Simulation summary

| Formula | Symmetry | Case | Functional | Remark | Result | observed |
|---|---|---|---|---|---|---|
| TaAgCu | No. 129 | - | PET-OMat-S (machine-learned potential) | - | cell volume per atom 16.0 Å³ per atom | - |
| MgHfPtZn | No. 129 | - | PET-OMat-S (machine-learned potential) | - | energy relative to the F-43m ordering 42.51 meV/atom | - |
| In7P2As2Sb3 | No. 160 | - | MACE-MPA-0 (machine-learned potential) | - | lowest zone-centre optic mode frequency (negative when imaginary) 20.60 1/cm | - |
| GeSe2 | P41212 | +4.5% shear strain between [100] and [001] | SCAN | - | photon energy at which the absorption coefficient reaches 10 μm⁻¹ 2.068 eV; R(589 nm) 34.77 %; index of refraction at 589 nm 3.779; imaginary part of the refractive index at 589 nm 0.579; index of refraction at 193 nm 1.944; imaginary part of the refractive index at 193 nm 1.832 | unstrained GeSe2 (phase not stated): refractive index = 3.32 (at 589 nm, greatest principal value) |
| Ca2IrO4 | I4/mmm | - | r²SCAN+D3(BJ) | - | cell volume per atom 12.6 Å³ per atom | Ca2IrO4 (P-62m): volume = 11.70 Å³/atom (diffraction) |
| BaSrAu2Sn | No. 44 | Imm2 order with 47% unlike pairs | PET-MAD-S 1.6 (machine-learned potential) | - | polycrystalline transverse sound velocity 1.448 km s⁻¹; θD from elastic constants 157.6 K | - |
| ethylene glycol (C2H6O2) | - | - | r²SCAN+D3(BJ) | - | length of lattice vector a 4.854 angstrom; b lattice parameter 6.782 angstrom; unit-cell edge length c 9.166 angstrom; D_calc 1.366 g/cm^3; average distance from each atom to its closest neighbor 1.051 angstrom | a = 5.013, b = 6.915, c = 9.271 Å (130 K, on the paper's own axes) |
| Zr2Si | No. 140 | +1.2% uniaxial strain along [110] | CHGNet 0.3.0 (machine-learned potential) | - | total energy per atom referenced to zero strain 0.730 meV/atom; σ_uniaxial (tensile > 0) 1.006 GPa | - |
| DyNb2Al4 | No. 139 | - | r2SCAN | - | heat of formation -0.44 eV/atom | - |
| InAl3SbAs3 | No. 156 | -2% biaxial strain in the (0001) plane | r2SCAN | - | cell volume per atom 25.0 Å³ per atom | - |
| In2O3 | No. 36 | +3% biaxial strain in the (001) plane, other dimensions held | evGW0@r²SCAN | - | computed band gap 2.60 eV | unstrained In2O3 (cubic bixbyite, Ia-3): band gap = 2.9 eV (indirect) |
| Mg4TiSnO8 | No. 2 | - | MACE-MPA-0 (machine-learned potential) | - | incompressibility 132 GPa | - |
| MgCdHg4Se2Te4 | C2 | - | PBEsol | doubtful: it relaxed to a cell whose proportions differ from the given one's by over 8% | cell volume per atom 28.4 Å³ per atom | - |
| PbGeSi | No. 164 | - | MS2 | - | N(E) within ~0.2 eV of EF 0.440 states/eV per atom | - |
| Cs4HfO4 | No. 12 | - | LDA | doubtful: it includes the strain energy of another functional's geometry | heat of formation -2.11 eV/atom | - |
| C12H18Cd2Cl4N6Te2 | No. 2 | - | LDA | - | cell volume per atom 11.9 Å³ per atom | - |
| Pd6Cu2Zn | No. 69 | - | r2SCAN | - | heat of formation -0.22 eV/atom | - |
| K2MnS2 | No. 72 | +1.5% uniaxial strain along [100] | PBEsol | - | cell volume per atom 26.3 Å³ per atom | unstrained K2MnS2 (Ibam): volume = 27.06 Å³/atom (diffraction) |
| CoNiIn6 | No. 123 | - | PBEsol | - | N(E) within ~0.2 eV of EF 0.566 states/eV per atom; spin polarization around the Fermi energy -1.94 %; highest spin magnetic moment among all atomic sites 0.545 Bohr magnetons | - |
| Hf5CrN6 | C2/m | - | HSE06 | not the ground state | N(E) within ~0.4 eV of EF 0.222 states/eV per atom; spin polarization around the Fermi energy -5.54 %; highest spin magnetic moment among all atomic sites 2.498 Bohr magnetons | - |
| Fe3CoPtNi | No. 99 | - | rMS-RPBEl | - | N(E) within ~0.2 eV of EF 0.919 states/eV per atom; spin polarization around the Fermi energy -70.93 %; highest spin magnetic moment among all atomic sites 3.012 Bohr magnetons | - |
| Co3PtNi2 | No. 156 | - | MS-PBEl | - | N(E) within ~0.2 eV of EF 0.780 states/eV per atom; spin polarization around the Fermi energy -60.55 %; highest spin magnetic moment among all atomic sites 1.866 Bohr magnetons | - |
| In4Al3N4Sb3 | R3m | - | PET-OMAD-S (machine-learned potential) | - | cell volume per atom 19.2 Å³ per atom | - |
| AlB2N3 | No. 12 | at 0.5 GPa | revTPSS | doubtful | CBM effective mass 0.47 m_e | - |
| CrAu3 | No. 221 | spins up-up-down | r2SCAN | - | computed band gap 0.00 eV | - |
| SnGeS2Se2 | No. 8 | +1% biaxial strain in the (100) plane | r²SCAN+D3(BJ) | doubtful | CBM effective mass 0.36 m_e | - |
| Co2MnGa | Pm-3m | - | r2SCAN | - | N(E) within ~0.4 eV of EF 0.838 states/eV per atom; spin polarization around the Fermi energy 1.73 %; highest spin magnetic moment among all atomic sites 3.359 Bohr magnetons; energy relative to the Fm-3m ordering 39.57 meV/atom | Co2MnGa (L21, Fm-3m): ordered moment = 3 μB (for Mn) |
| zincblende GaN | No. 216 | +0.8% uniaxial strain along [110] | PET-OMat-S+D3(BJ) (machine-learned potential) | - | cell volume per atom 11.6 Å³ per atom | unstrained GaN (P63mc): volume = 11.52 Å³/atom (diffraction) |
| ZrMn2Pd9 | No. 123 | -1.2% uniaxial strain along [100] | PET-OMat-S (machine-learned potential) | - | cell volume per atom 15.5 Å³ per atom | - |
| Rh4Co2In2BC | No. 139 | - | WC | doubtful: it includes the strain energy of another functional's geometry | heat of formation -0.20 eV/atom | - |
| BaAg2O2 | I41/amd | - | LDA | doubtful: it includes the strain energy of another functional's geometry | heat of formation -1.28 eV/atom | - |
| Fe2CoNiGe8 | Immm | -1.6% biaxial strain in the (010) plane | HSE12s | - | computed band gap 0.00 eV | - |